DFT results

Within GGA-PBEsol, TeSe3O12 in P2 (+4.5% shear strain between [001] and [010]) (remark: doubtful) is found to have a static permittivity of 14. TaNbCo2Si2 in P-4m2 ((001) biaxial strain, ε = +1.5%) was studied in GGA-PBEsol (remark: without LO-TO splitting), where its top optical phonon equals 386 cm-1. Within LDA, YFe2Ga2C in P4/mmm ((001) biaxial strain, ε = +1.5%) is found to have a density of states within about 0.2 eV of the Fermi level of 0.747 states/eV per atom, an energy relative to the unstrained cell of 7.523 meV/atom and a mean in-plane stress, positive in tension of 5.982 GPa. Ca6ZrSe8 in Fm-3m (+2.4% biaxial strain in the (111) plane, other dimensions held) was studied in r²SCAN, where its static permittivity equals 14. CsLiMgS2 in C2/m was studied in LDA, where its volume equals 24 Å³/atom. ordered MgS0.8Te0.2 in I-4m2 ((001) biaxial strain, ε = +2%) was studied in MACE-MPA-0 (machine-learned potential), where its volume equals 26 Å³/atom. wolframite-type MgMoO4 in P2/c (pressure: 4 GPa) was studied in GGA-PBEsol, where its static permittivity equals 15. Experiment gives MgMoO4 (C2/m) at ambient pressure a static permittivity of 7 (polycrystal, microwave measurement). Within GGA-PBEsol, In2Ga4NP4As in P1 ((100) biaxial strain, ε = -0.5%) is found to have a calculated smallest direct gap of 0.267 eV. Within BEEF-vdW, KTaO3 in Cmmm is found to have a volume of 14 Å³/atom. In the lab, KTaO3 (Pm-3m) shows a volume of 12.69 Å³/atom (298 K, diffraction). TiMoN2 in Amm2 was studied in GGA-PBEsol, where its lowest optical phonon at the zone centre (negative if imaginary) equals 243.1 cm⁻¹. Within r²SCAN, PbSiGe6 in I-4 is found to have a volume of 24 Å³/atom. Within r²SCAN, LaZrCo2Si2 in P-3m1 (biaxially strained by -3% in the (0001) plane, cell otherwise fixed) is found to have a mean distance to the nearest neighbour of 2.515 Å and a longest distance from Zr to its first shell of neighbours of 2.764 Å. Within r²SCAN+D3(BJ), FrK4Br5 in Immm is found to have an energy of formation of -2.1 eV/atom. ScHfTi2O4 in P2/m (on the lattice of ScHfTi2N4) was studied in LDA, where its density of states within about 0.2 eV of the Fermi level equals 0.497 states/eV per atom. ScCu3 in Fm-3m was studied in r²SCAN+SOC, where its density of states within about 0.2 eV of the Fermi level equals 0.592 states/eV per atom and its mean Fermi velocity equals 5.473 10⁵ m/s. In8PAs5Sb2 in R3m was studied in mBEEF (remark: doubtful: it includes the strain energy of another functional's geometry), where its energy of formation equals -0.3 eV/atom. Na2TlCl3 in Immm was studied in GGA-PBEsol, where its calculated smallest direct gap equals 3.219 eV. Within PET-MAD-S 1.6 (machine-learned potential), LaCdZnAl2 in I-4m2 (remark: without LO-TO splitting) is found to have a top optical phonon of 365 cm-1. kesterite Cu2CdGeS4 was studied in vdW-DF-cx (remark: doubtful: it includes the strain energy of another functional's geometry), where its energy of formation equals -0.5 eV/atom. ZnAl2SnSb4 in I-42m was studied in GGA-PBEsol, where its hole mass (harmonic mean over directions) equals 0.085 m_e, its shear modulus (Hill average) equals 26.68 GPa, its Young's modulus (Hill average) equals 68.03 GPa, its elastic constant C11 equals 74.88 GPa and its elastic constant C12 equals 38.95 GPa. Within HSE, AgCdSn in I4mm (remark: without LO-TO splitting) is found to have a top optical phonon of 111 cm-1. Al5NP3Sb in Cm was studied in HSE, where its calculated band gap equals 0.0 eV. Within GGA-PBEsol, Ba2AuAs in Fm-3m is found to have a bulk modulus of 41 GPa. Within HISS, SrTa2O6 in Pbam is found to have a highest zone-centre vibration of the computed cell of 910.3 cm⁻¹. Within GGA-PBEsol, CaAl2Te4 in P4/nbm is found to have a hole mass (harmonic mean over directions) of 0.452 m_e, a shear modulus (Hill average) of 17.17 GPa, a Young's modulus (Hill average) of 43.40 GPa, an elastic constant C11 of 41.67 GPa and an elastic constant C12 of 24.98 GPa. Ag2PbBr4 in C2/m was studied in WC, where its calculated band gap equals 2.2 eV. Within GGA-PBEsol, WRh7 in Fm-3m is found to have a density of states within about 0.2 eV of the Fermi level of 0.908 states/eV per atom, a shear modulus (Hill average) of 177.7 GPa, a Young's modulus (Hill average) of 446.8 GPa, an elastic constant C11 of 483.8 GPa, an elastic constant C12 of 218.8 GPa and an elastic constant C44 of 216.2 GPa. Within r²SCAN, ordered Zn0.5Cd0.5Se in P3m1 (m/n superlattice, m = 1, n = 1) is found to have a density of 5.421 g/cm³, a mean distance to the nearest neighbour of 2.506 Å, a lattice constant a of 4.153 Å, a lattice constant c of 6.884 Å, a mean distance from Cd to its 4 nearest neighbours of 2.622 Å and a mean distance from Zn to its 4 nearest neighbours of 2.496 Å. RhCu2Al in F-43m was studied in GGA-PBEsol, where its density of states within about 0.2 eV of the Fermi level equals 0.427 states/eV per atom, its mean Fermi velocity equals 6.523 10⁵ m/s, its elastic constant C11 equals 175.1 GPa, its elastic constant C12 equals 185.5 GPa and its elastic constant C44 equals 110.1 GPa. Hf3Co3Ni3In2Ga in Imm2 was studied in r²SCAN, where its density of states within about 0.4 eV of the Fermi level equals 0.287 states/eV per atom, its spin polarisation near the Fermi level equals 24.53 % and its largest spin moment on one atom equals 1.541 μB. Within HSE, IrPdCuAl in F-43m (uniaxial strain ∥ [110]: -0.5%) is found to have a volume of 13 Å³/atom. ordered HgS0.2Se0.8 in I4/mmm was studied in GGA-PBEsol, where its energy of formation equals -0.1 eV/atom.